DFT results

When Cd4As2Br3 (space group Pa-3, No. 205) is calculated with r2SCAN-L, the lattice parameter a is 12.812 Å. In the lab, Cd4As2Br3 (Pa-3) shows a = 12.625 Å (150 K, diffraction).

When orthorhombic cesium sulphate is calculated with r2SCAN, the E_coh is 4.26 eV/atom.

When CsGdZnTe3 (space group Cmcm, No. 63) is calculated with PBE0, the ΔHf is -1.31 eV/atom.

We ran HSE06 on Cs2Sb (space group Pnma, No. 62) (remark: it relaxed far from the starting structure) and found that its volume per atom is 50.0 Å³/atom. Measurements on Cs2Sb (Pnma) find a volume of 46.27 Å³/atom (diffraction).

When caesium thiocyanate (CsSCN) (space group Pnma, No. 62) is calculated with PBE0 (remark: from a calculation that gave no moduli), the second-order elastic constant C11 is 17.5 GPa, the second-order elastic constant C12 is 4.6 GPa, the second-order elastic constant C13 is 11.1 GPa, the second-order elastic constant C33 is 21.0 GPa, the second-order elastic constant C44 is 0.4 GPa and the second-order elastic constant C66 is 1.9 GPa.

We ran r2SCAN+rVV10 on C15 cerium dialuminide and found that its E_coh is 4.44 eV/atom.

When stibnite Sb2S3 (space group Pnma) (on the r2SCAN+rVV10 structure) is calculated with HISS, the calculated electronic band gap is 2.06 eV. As measured, it has a band gap of 1.7 eV (antimonite).

We ran r2SCAN on fluorite cadmium difluoride and found that its ΔHf is -2.49 eV/atom. In experiments on it, the formation enthalpy is -700 kJ/mol (298 K, thermochemical tables).

We ran AM05, Reuss's bound, as under hydrostatic pressure on bertrandite Be4Si2O7(OH)2 and found that its bulk modulus is 63 GPa. Experimentally, it has a bulk modulus of 70 GPa (bertrandite, single crystal, isothermal, static compression).

When C15 NbCo2 (space group Fd-3m, No. 227) is calculated with PBE, the lattice parameter a is 6.727 Å. Experiment gives NbCo2 (Fd-3m) a = 6.773 Å (C15, 298 K).

When zinc-blende GaSb (space group F-43m) is calculated with PBEsol, the volume per atom is 28.6 Å³/atom.

When Ni3V2O8 (space group Cmce) is calculated with rVV10, the bulk modulus is 134 GPa. In experiments on it, the bulk modulus is 143 GPa (powder, high-pressure X-ray diffraction to 7.6 GPa).